Computed values

Calculations on Rb2PbSb2 (space group Ibam) with PET-OMat-S (machine-learned potential) yield a formation energy of -0.25 eV per atom.
With HSE06 hybrid DFT, we obtain for CsNaOsO4 (space group I-4) an elastic constant C33 of 23.65 GPa, an elastic constant C44 of 3.89 GPa, a Poisson's ratio (Hill average) of 0.326, a longitudinal speed of sound in a polycrystal of 2.354 km/s, a transverse speed of sound in a polycrystal of 1.196 km/s and an elastic Debye temperature of 138.4 K.
Calculations on hafnium disulfide (HfS2) (space group R-3m) (under uniaxial strain of +1% in the [0001] direction, other dimensions fixed) with GW (G₀W₀@r2SCAN) (remark: doubtful: the step to a band edge, which was taken from another method's bands, may not hold here) yield a computed band gap of 2.23 eV. Experiment gives unstrained HfS2 (P-3m1) a band gap of 2.02 eV (300 K, transmittance and thermoreflectance).
With GGA-PBEsol, we obtain for Ca2CdSO6 (space group R-3) a transverse speed of sound in a polycrystal of 2.846 km/s and an elastic Debye temperature of 428.8 K.
Calculations on Na2LaBiSe4 (space group P2/m) with GGA-PBEsol yield a transverse speed of sound in a polycrystal of 1.966 km/s and an elastic Debye temperature of 216.7 K.
With HSE06 hybrid DFT, we obtain for BaMgS2O8 (space group P-3m1) a density of 3.462 g/cm³, a mean distance to the nearest neighbour of 1.628 Å, a lattice constant a of 5.143 Å, a lattice constant c of 7.408 Å and a mean distance from the Ba site to its 6 nearest neighbours of 2.878 Å.
Calculations on CsIrS2 (space group R-3m) with WC yield an electron effective mass of 0.36 electron masses.
Calculations on MgTiTeO6 (space group P312) with SevenNet-l3i5 (machine-learned potential) yield a volume of 11.6 Å³ per atom.
With HISS, we obtain for rutile-type ruthenium dioxide a volume of 10.2 Å³ per atom. As measured, RuO2 (P42/mnm) has a volume of 10.46 Å³/atom (diffraction).
Calculations on GaAl2N3 (space group I-4m2) with HSE06 hybrid DFT yield a computed smallest direct gap of 4.575 eV. In experiments on GaAl2N3 (alloy, P63mc), the band gap is 4.87 eV (film, optical transmittance and reflectance).
With HSE06 hybrid DFT, we obtain for zincblende titanium nitride (remark: doubtful: it includes the strain energy of another functional's geometry) an energy relative to the rocksalt structure of 300.0 meV/atom.
With MS-PBEl, we obtain for KTiF2BrCl (space group I4/mmm) (remark: doubtful: it includes the strain energy of another functional's geometry) a formation energy of -2.40 eV per atom.
Calculations on double half-Heusler Ti2Ni2InSb with PBEsol+DMFT yield a largest lasting moment of a d shell in the paramagnet of 0.013 μB and a largest instantaneous moment of a d shell of 1.639 μB.
Calculations on SrTiPt2In (space group I-4m2) (in the unit cell of SrTiPt2Al) with HSE06 hybrid DFT yield a computed band gap of 0.00 eV.
Calculations on Ru3Pt2Ni (space group P4/mmm) (under biaxial strain of -0.75% in the (100) plane) with SCAN yield a density of states within about 0.2 eV of the Fermi level of 1.118 states/eV per atom.
With TM, we obtain for Zn4S2SeTe (space group C2/m) (remark: doubtful: it includes the strain energy of another functional's geometry) a formation energy of -0.39 eV per atom.